DFT results

## orthorhombic Ti3GeO [#63]
DFT-r2SCAN results
volume: 13.3 Å³/atom

## tetragonal ThSiS [#139]
r2SCAN+rVV10 results
volume: 21.7 Å³/atom

## CrMnCoSi [F-43m]
DFT-r2SCAN results
volume: 11.2 Å³/atom

## Fe2Rh2Ga [R-3m]
DFT-r2SCAN results
volume: 13.2 Å³/atom

## tetragonal CaBeS2 [#122]
DFT-HSE06 results
volume: 18.9 Å³/atom

## orthorhombic Ba4Co3O10 [#64]
DFT-r2SCAN results
volume: 13.9 Å³/atom

## tetragonal Ta4W [#87]
DFT-r2SCAN results
volume: 17.6 Å³/atom

## CrB-type LaGa [#63]
DFT-r2SCAN results
volume: 28.1 Å³/atom

## ErTaO4 [P2/c]
DFT-r2SCAN results
volume: 12.0 Å³/atom
expt.: volume 12.17 Å³/atom (diffraction)

## orthorhombic Zr2SeS2 [#70]
DFT-r2SCAN results
volume: 21.5 Å³/atom

## orthorhombic DyScPtCu [#26]
DFT-r2SCAN results
volume: 19.9 Å³/atom

## Na2SnO3 [C2/m]
DFT-HSE06 results
volume: 12.1 Å³/atom

## tetragonal La2Zn7Al [#115]
DFT-r2SCAN results
volume: 19.5 Å³/atom

## hexagonal ScHf3N2 [#194]
DFT-r2SCAN results
volume: 15.5 Å³/atom

## MoP4 [C2/c]
DFT-r2SCAN results
volume: 16.3 Å³/atom

## monoclinic GaV3O8 [#8]
r2SCAN+U results
volume: 11.4 Å³/atom

## tetragonal Rh18Zn10GeB8 [#127]
DFT-r2SCAN results
volume: 12.1 Å³/atom

## tetragonal Mg2ZrSn [#123]
DFT-r2SCAN results
volume: 21.2 Å³/atom

## monoclinic Sc4SbTe4 [#12]
r2SCAN+rVV10 results
volume: 27.6 Å³/atom

## orthorhombic Y7Ru2Te2 [#44]
DFT-r2SCAN results
volume: 27.0 Å³/atom

## tetragonal Sc5Ga2Sb [#140]
r2SCAN+rVV10 results
volume: 21.3 Å³/atom

## tetragonal Li3URh4 [#123]
DFT-r2SCAN results
volume: 14.1 Å³/atom

## tetragonal Zn2AuAlS4 [#121]
DFT-r2SCAN results
volume: 20.2 Å³/atom

## hexagonal InGa3Se4 [#186]
r2SCAN+rVV10 results
volume: 25.7 Å³/atom

## La6Rh3Pd [P21/m]
DFT-PBEsol results
volume: 27.8 Å³/atom

## tetragonal CuHg2BS4 [#82]
DFT-r2SCAN results
volume: 19.2 Å³/atom

## triclinic CaCrP2O7 [#2]
r2SCAN+U results
volume: 11.9 Å³/atom
expt.: volume 11.85 Å³/atom (diffraction)

## monoclinic CaRu15C64O64 [#12]
r2SCAN+rVV10 results
volume: 15.4 Å³/atom

## Y2TeSe [R3m]
DFT-r2SCAN results
volume: 26.6 Å³/atom

## rhombohedral MgZnTi2O6 [#146]
DFT-r2SCAN results
volume: 10.3 Å³/atom

## tetragonal MgGa2SiN4 [#121]
r2SCAN+rVV10 results
volume: 10.9 Å³/atom

## B2CS [I-42d]
r2SCAN+rVV10 results
volume: 8.8 Å³/atom